Calculated properties

PBE gives MgZr2TiBi2 in Immm a lattice constant a of 4.170 Å, a lattice constant b of 4.446 Å, a lattice constant c of 14.92 Å, a density of 8.073 g/cm³, a mean distance to the nearest neighbour of 2.992 Å and a shortest distance between two atoms of 2.968 Å.
rev-vdW-DF2 gives MnBi2S2Te2 in R3m a lattice constant a of 4.109 Å and a lattice constant c of 39.08 Å.
r2SCAN predicts that Ti2CN in Pmmn has a lattice constant a of 3.023 Å, a lattice constant b of 4.274 Å and a lattice constant c of 6.064 Å.
PBE+D3(BJ) predicts that ordered W0.25Mo0.75S2 in Pmm2 has a lattice constant a of 3.149 Å, a lattice constant b of 12.10 Å and a lattice constant c of 5.456 Å.
PBEsol predicts that the point defect Se_{Sb} (next to 3 Ga and 1 In) in ordered In0.5Ga0.5Sb in P3m1 (5.56% Se) has a lattice constant a of 4.461 Å, a lattice constant c of 7.313 Å, a mean distance from the doped site to its 4 nearest neighbours of 2.695 Å and a change in volume per atom of -0.206 %.
PBEsol gives the point defect Sb_{Pb} in rock-salt lead monotelluride (1 in 16) a lattice constant a of 6.432 Å, a mean distance from the doped site to its 6 nearest neighbours of 3.124 Å and a change in volume per atom of -0.624 %.
PBEsol gives Sb substituting for Sn (site 2 of 2) in SnC in P63mc (1 in 16) a lattice constant a of 3.563 Å, a lattice constant c of 11.63 Å, a mean distance from the doped site to its 4 nearest neighbours of 2.166 Å and a change in volume per atom of 0.509 %.
PBEsol gives CoNiAl2 in P4/mmm a lattice constant a of 2.828 Å and a lattice constant c of 5.752 Å.
PBEsol gives the point defect Si_{Al} (site 1 of 4) in ordered AlP0.25As0.75 in R3m (under +3% of biaxial strain in the (0001) plane ({111} on the underlying cubic axes), 1 in 16) a lattice constant a of 4.097 Å, a lattice constant c of 38.05 Å, a mean distance from the doped site to its 4 nearest neighbours of 2.396 Å and a change in volume per atom of -0.883 %.
r2SCAN+D3(BJ) gives the point defect Cl_{Te} (site 2 of 2) in Hf4TaS6Te4 in P-3m1 (1 in 16) a lattice constant a of 3.689 Å, a lattice constant c of 31.44 Å, a mean distance from the doped site to its 3 nearest neighbours of 2.638 Å and a change in volume per atom of -0.685 %.
PBEsol gives O substituting for N in rock-salt ScN in Fm-3m (1 in 16) a lattice constant a of 4.460 Å, a mean distance from the doped site to its 6 nearest neighbours of 2.264 Å and a change in volume per atom of -0.364 %.
PBEsol gives BaAl2B2O7 in R32 a lattice constant a of 5.011 Å, a lattice constant c of 24.54 Å, a density of 3.033 g/cm³, a mean distance to the nearest neighbour of 1.563 Å and a mean distance from Al to its 4 nearest neighbours of 1.752 Å. Experiment gives it a = 5.001, c = 24.378 Å.